Calculated properties

At the HSE level, PdTl2F6 (space group P-3m1, No. 164) shows an atomic volume of 17.3 Å³/atom.
In the lab, ScN (Fm-3m) shows a volume of 10.94 Å³/atom (diffraction). At the AFQMC level, zinc-blende scandium mononitride shows an atomic volume of 14.5 Å³/atom.
At the PET-MAD-S 1.6 (machine-learned potential) level, PtAg2 (space group P2/m, No. 10) shows an atomic volume of 16.6 Å³/atom.
Measurements on TaIr3 (Pm-3m) find a volume of 14.67 Å³/atom (diffraction). At the GGA-PBEsol level, Cu3Au-type TaIr3 shows an atomic volume of 14.7 Å³/atom.